Simulation summary

Q: What does rSCAN give for NbMoCN (#5) (biaxially strained by -3% in the (001) plane)?
A: The volume is 10.2 Å³/atom.

Q: What does non-SCC DFTB (tight binding) give for silica (#5) (biaxially strained by +2% in the (001) plane)?
A: The volume is 16.6 Å³/atom.
When unstrained SiO2 (P3221) is measured, the volume is 12.54 Å³/atom (diffraction).

Task: estimate the PBE result for scandium oxide (#167).
Answer: volume 12.0 Å³/atom
When Sc2O3 (Ia-3) is measured, the volume is 11.96 Å³/atom (diffraction).

Q: What does GFN1-xTB (tight binding) give for AlB7As8 (Imm2) (remark: doubtful: it relaxed to a cell whose proportions differ from the given one's by over 8%)?
A: The volume is 16.0 Å³/atom.

Q: What does PET-OMAD-S (machine-learned potential) give for Ti2SeS (#44) (biaxially strained by +1.5% in the (100) plane)?
A: The volume is 15.7 Å³/atom.

Q: What does PBEsol give for CuFe (P-6m2) (-3% biaxial strain in the (10-10) plane)?
A: The volume is 10.9 Å³/atom.

Task: estimate the PET-OMat-S (machine-learned potential) result for MoSi2-type Hf2Cu.
Answer: volume 18.7 Å³/atom
Experimentally, it has a volume of 18.64 Å³/atom (diffraction).

Q: What does PBE give for CoNiAl4 (#166)?
A: The volume is 15.2 Å³/atom.

Task: estimate the WC result for zirconium silicate (#166).
Answer: volume 22.8 Å³/atom
As measured, ZrSiO4 (I41/amd) has a volume of 10.86 Å³/atom (diffraction).

Task: estimate the r2SCAN result for HfZr2TiO8 (C222) (+1.6% uniaxial strain along [001]).
Answer: volume 13.6 Å³/atom

Q: What does PBE give for SrTi2Si2 (P4mm)?
A: The volume is 27.3 Å³/atom.

Task: estimate the PBEsol result for Ag5NiSn2 (#25).
Answer: volume 17.2 Å³/atom

Task: estimate the PBE+D3(BJ) result for BiVAs2Br2 (#25).
Answer: volume 26.6 Å³/atom

Task: estimate the EAM (force field) result for Fe2PtNi9 (#123) (biaxially strained by +4.5% in the (100) plane).
Answer: volume 11.4 Å³/atom

Task: estimate the RPBE result for LiLaTi2O6 (#121) (P = 1.5 GPa).
Answer: volume 11.6 Å³/atom

Task: estimate the PBE result for gallium arsenide (under uniaxial strain of -3% in the [111] direction).
Answer: volume 23.3 Å³/atom
As measured, unstrained GaAs (F-43m) has a volume of 22.59 Å³/atom (diffraction).

Q: What does PBE give for GeSiO4 (#164)?
A: The volume is 19.2 Å³/atom.

Q: What does PBE give for PbGeO4 (#109)?
A: The volume is 12.3 Å³/atom.

Task: estimate the rev-vdW-DF2 result for SnPtSe4 (#13).
Answer: volume 24.0 Å³/atom

Q: What does SevenNet-0 (machine-learned potential) give for In4SbAs2P (P-42m)?
A: The volume is 30.4 Å³/atom.

Q: What does EAM (force field) give for CoAl2 (#164) (P = 2 GPa)?
A: The volume is 13.0 Å³/atom.

Q: What does PBE give for SrNdZnTaO6 (#216) (remark: not the ground state)?
A: The volume is 13.0 Å³/atom.

Q: What does PET-MAD-S 1.6 (machine-learned potential) give for TaNb2N3 (#8) (under uniaxial strain of +1.5% in the [010] direction)?
A: The volume is 11.0 Å³/atom.

Q: What does CHGNet 0.3.0+D3(BJ) (machine-learned potential) give for GeSiN2O (#8) (biaxially strained by +2% in the (001) plane)?
A: The volume is 13.0 Å³/atom.

Q: What does PBEsol give for CoCuTe4 (#14) (biaxially strained by -1.5% in the (001) plane)?
A: The volume is 20.9 Å³/atom.

Q: What does PBE give for ScBiAl2O6 (#146)?
A: The volume is 10.7 Å³/atom.

Q: What does r2SCAN give for rock-salt NbC (Fm-3m)?
A: The volume is 11.2 Å³/atom.
Experimentally, it has a volume of 11.16 Å³/atom (diffraction).

Task: estimate the PBE result for Ge3Si3N8 (C2) (+2.4% biaxial strain in the (010) plane).
Answer: volume 10.9 Å³/atom

Task: estimate the LDA result for ZrTi3Si4 (#6) (biaxially strained by +0.5% in the (001) plane).
Answer: volume 15.0 Å³/atom

Q: What does GFN1-xTB (tight binding) give for W3MoSe12 (P4)?
A: The volume is 26.2 Å³/atom.

Q: What does LDA give for PbNbO3 (Pm-3m)?
A: The volume is 13.0 Å³/atom.

Task: estimate the PET-OMat-S (machine-learned potential) result for Mn2Ir2SnSi (#31) (biaxially strained by +1% in the (001) plane).
Answer: volume 15.6 Å³/atom